Simulation summary

Within SCAN, a two-dimensional crystal of SnPtSe₄ is found to have a formation energy of -0.4 eV/atom.
rhombohedral Ba₂PCl in R-3m (+3% uniaxial strain parallel to [1-100]) was studied in HSE06@PBE, where its computed band gap equals 1.6 eV.
rhombohedral B₂CS in R3m (at 4.5 GPa) was studied in LDA, where its mean electron effective mass equals 0.36 m_e.
Experiment gives unstrained PbS0.5Se0.5 (alloy, Fm-3m) a band gap of 0.33 eV (300 K). tetragonal ordered PbS₀.₅Se₀.₅ in P4/nmm (+1.5% [100]/[001] shear strain) was studied in HSE, where its computed band gap equals 0.8 eV.
A two-dimensional crystal of ordered W₀.₅Mo₀.₅Se₁.₅Te₀.₅ was studied in r²SCAN (remark: doubtful), where its electron affinity equals 4.0 eV.
Within SevenNet-l3i5 (machine-learned potential), orthorhombic ordered LiAuSnSb₁.₅As₀.₅ in Fmm2 is found to have a shear modulus (Hill average) of 3.81 GPa and a Young's modulus (Hill average) of 11.11 GPa.
In the lab, Zn0.6Mg0.4O (alloy, wurtzite, P63mc) shows an optical gap of 4.35 eV (film, 298 K, approximate, excitonic absorption edge, barrier layers, optical transmittance). Within GGA-PBEsol, Mg2Zn3O5 in R3m is found to have a computed band gap of 1.2 eV.
Within GGA-PBEsol, monoclinic NaTlSb₂Te₄ in C2/m is found to have a lattice constant a of 15.41 Å, a lattice constant b of 4.389 Å, a lattice constant c of 7.595 Å, a density of 6.432 g/cm³, a mean distance to the nearest neighbour of 3.088 Å and a β of the conventional cell of 99.39 °.
orthorhombic Er₂DyCo₃Al₈ in Immm was studied in GGA-PBE, where its volume equals 18 Å³/atom.
monoclinic ordered ScIn₀.₅Al₀.₅O₃ in Cm was studied in GGA-PBEsol, where its formation energy equals -2.9 eV/atom.
A two-dimensional crystal of ordered PtS₀.₅Se₁.₅ (isotropic in-plane strain of +1.2%) was studied in GGA-PBEsol (remark: doubtful), where its ionization energy equals 5.9 eV.
ZrGeSi2O8 in P3m1 was studied in PET-OMat-S (machine-learned potential), where its volume equals 21 Å³/atom.
Within PBEsol+D3(BJ)-ATM, hexagonal Ca₂H₃AsO₆ in P-62m (remark: doubtful) is found to have a mean electronic relative permittivity of 3.953 and a long-wavelength refractive index (mean over directions) of 1.988.
Within PET-OMat-S (machine-learned potential), hexagonal VPtSi in P-62m (remark: not the ground state) is found to have an elastic constant C44 of 99.03 GPa, a Poisson's ratio (Hill average) of 0.296, a longitudinal speed of sound in a polycrystal of 5.220 km/s, a transverse speed of sound in a polycrystal of 2.809 km/s and an elastic Debye temperature of 382.9 K.
Within GGA-PBE, cubic Nb₆FeCo₆Zn₁₆ in Fm-3m is found to have a net magnetic moment of 0.1 μB/atom.
orthorhombic ordered Cd₀.₃₇₅Hg₀.₃₇₅Zn₀.₂₅Se in Cmm2 (biaxial ε_∥ = +2.4%, (001) plane) was studied in LDA+U, where its computed band gap equals 0.0 eV.
orthorhombic TiTaNbMo₃ in Cmm2 was studied in r²SCAN, where its volume equals 16 Å³/atom.
Within LDA, monoclinic ordered Ga₀.₂₅Al₀.₇₅As₀.₂₅Sb₀.₇₅ in Cm (biaxial ε_∥ = +2%, (100) plane) is found to have a volume of 28 Å³/atom.
PbLa2TiO6 in R-3 was studied in MACE-MPA-0 (machine-learned potential) (remark: without LO-TO splitting), where its highest zone-center phonon frequency equals 611 cm-1.
Measurements on unstrained TiO2 (anatase, I41/amd) find a smallest direct gap of 3.5 eV. anatase TiO₂ in I4₁/amd (-2.4% uniaxial strain parallel to [001]) was studied in TPSS, where its computed smallest direct gap equals 2.500 eV.
Within GGA-PBE, a two-dimensional crystal of FeSe (remark: doubtful; without LO-TO splitting) is found to have a highest zone-center phonon frequency of 330 cm-1.
Within r²SCAN, Sn2S3Se in Imm2 (+0.75% biaxial strain in the (001) plane) is found to have an energy relative to the unstrained cell of 0.563 meV/atom and a mean in-plane stress, positive in tension of 0.531 GPa.
Within GGA-PBE, trigonal Mg₈Ni₃In in P-3c1 is found to have a lattice constant a of 7.765 Å and a lattice constant c of 8.427 Å.
tetragonal LaPtSi in I4₁md was studied in GGA-PBE, where its formation energy equals -1.1 eV/atom.
Within PBE+D3(BJ), trigonal Be₃CS in P3m1 is found to have a bulk modulus of 64 GPa.
Within rigid-ion Morse (force field), trigonal Mg₃Co₅O₈ in P3m1 (remark: not the ground state) is found to have a bulk modulus of 117 GPa.
Within GGA-PBEsol, tetragonal CsFe₂SiAs in I4mm is found to have a net magnetic moment of 0.5 μB/atom.
Within GGA-PBEsol, tetragonal ordered Hf₀.₅Ti₀.₅Sn₀.₅Si₀.₅O₄ in I-4m2 is found to have a computed smallest direct gap of 2.841 eV.
Within r²SCAN, tetragonal HgSb₃ in I4/mmm is found to have a mean Fermi velocity of 10.55 10⁵ m/s.
A two-dimensional crystal of PbSnS₂ was studied in GLLB-SC, where its mean electron effective mass equals 0.23 m_e.
YRu2P2 in I4/mmm was studied in LAK, where its density of states within about 0.2 eV of the Fermi level equals 0.350 states/eV per atom.
Measurements on CdO (Fm-3m) find a formation enthalpy of -258.2 kJ/mol (fcc, 298 K). B1 CdO was studied in GGA-PBE, where its formation energy equals -1.0 eV/atom.